Computed values

Crystal & Symmetry & Case & Method & Remark & Result & lab value \\
\hline
InFe₃O₆ & R3 & +2% biaxial strain in the (0001) plane & DFT (LDA) & - & largest local magnetic moment (spin contribution) 3.977 μB & - \\
CaPbHf₂O₆ & P4/mmm & - & DFT (PBE) & doubtful & electron effective mass m* 0.67 m_e & - \\
bütschliite K₂CaC₂O₆ & - & - & PBEsol+D3 & - & calculated E_g (direct) 4.363 eV & - \\
RbO₃I & R3m & - & DFT (PBE) & - & cell volume per atom 19.9 Å3/atom & RbO3I (Pm-3m): volume 18.47 Å³/atom (diffraction) \\
LiCdAuSn & F4̄3m & - & DFT (PBEsol) & without LO-TO splitting & top zone-centre optical mode 257 1/cm & - \\
WVS₂Te₂ & - & 2D sheet, on the lattice of WMoS2Te2 & DFT (PBE) & - & electronic DOS in a window of about ±0.2 eV centered on the Fermi energy 0.585 states/eV per atom; electron spin polarization in an energy window around E_F -28.45 %; largest local magnetic moment (spin contribution) 0.331 μB & - \\
Na₂TaNbO₆ & R3 & - & GW (G0W0@PBE) & - & calculated band gap E_g 4.10 eV & - \\
HfCd2 & P63/mmc & +2% biaxial strain in the (0001) plane, other dimensions held & DFT (PBEsol) & - & mean distance to the closest neighbouring atom 2.919 Å; minimum first-shell distance around Cd 2.741 Å; maximum distance from Cd to its first-shell neighbors 3.289 Å & - \\
rock-salt GeTe & - & +3% biaxial strain in the (001) plane, other dimensions held & DFT (PBE) & - & half-trace of the in-plane stress tensor (compression negative) 3.566 GPa & - \\
SnSi₄C₅ & I4̄m2 & - & DFT (PBE) & - & a 3.187 Å; lattice constant c 22.70 Å; ρ 4.193 g/cm3; mean distance to the closest neighbouring atom 1.934 Å & - \\
ZrCd2 & Fd-3m & - & LDA (VWN) & - & electronic DOS in a window of about ±0.2 eV centered on the Fermi energy 1.391 states/eV per atom & - \\
NaCl-type SrTe & - & - & DFT (PBEsol) & - & isotropic Poisson ratio (VRH) 0.246; longitudinal wave velocity of the polycrystalline aggregate 3.622 km s⁻¹; v_t (polycrystal) 2.103 km s⁻¹; θ_D^el 210.4 K & - \\
Hf₃SiO₈ & Immm & +0.8% uniaxial strain along [010] & HSE06@PBE & - & calculated band gap E_g 4.63 eV & - \\
PbHfO3 & P4mm & - & DFT (PBEsol) & - & frequency of the lowest Γ-point optical mode (negative values denote imaginary frequencies) -54.17 1/cm & - \\
ilmenite-type ZnTiO3 & R-3 & +1.6% uniaxial strain along [11-20] & DFT (PBE) & - & lattice constant c 14.02 Å; ρ 5.003 g/cm3; mean distance to the closest neighbouring atom 1.916 Å; minimum first-shell distance around Zn 2.033 Å; maximum distance from Zn to its first-shell neighbors 2.324 Å; avg. transverse strain ε_T -0.514 % & unstrained ZnTiO3 (R-3): density 5.12 g/cm³ (298 K); unstrained ZnTiO3 (ilmenite, R-3): a = 5.079, c = 13.927 Å \\
beta-Ga₂O₃ & - & +0.75% biaxial strain in the (010) plane & DFT (PBEsol) & - & maximum distance from Ga to its first-shell neighbors 2.083 Å; strain perpendicular to the (010) plane -0.433 % & - \\
CoAl₂ & I4/mmm & - & DFT (LDA) & - & frequency of the lowest Γ-point optical mode (negative values denote imaginary frequencies) 237.1 1/cm & - \\
Sr₂CdFeO₄ & I4/mmm & -2.4% biaxial strain in the (100) plane & LAK & - & calculated band gap E_g 0.00 eV & - \\
SbSBr & Pnma & - & PBE+D3(BJ) & - & electron effective mass m* 0.38 m_e & - \\
Cd2SeSO8 & Amm2 & -0.8% biaxial strain in the (001) plane & DFT (PBE) & - & orientationally averaged effective hole mass (harmonic average) 1.691 m_e; E(ε) − E(0) 0.847 meV per atom; half-trace of the in-plane stress tensor (compression negative) -0.962 GPa & - \\
bcc Mo & - & - & WC & - & electronic DOS in a window of about ±0.2 eV centered on the Fermi energy 0.616 states/eV per atom; average Fermi velocity 8.058 10⁵ m/s & - \\
CuAu-ordered GaAlAs2 & P-4m2 & -0.5% biaxial strain in the (001) plane & DFT (PBE) & - & electron effective mass m* 0.06 m_e & - \\
GaSe & - & 2D sheet & HSE06@PBE & - & electron affinity 3.36 eV & - \\
TiSSe & - & sheet & DFT (PBE) & - & mean distance to the closest neighbouring atom 2.468 Å; distance between the outermost atomic planes 2.961 Å; a 3.476 Å; average Ti-site bond length (6 nearest neighbors) 2.497 Å & - \\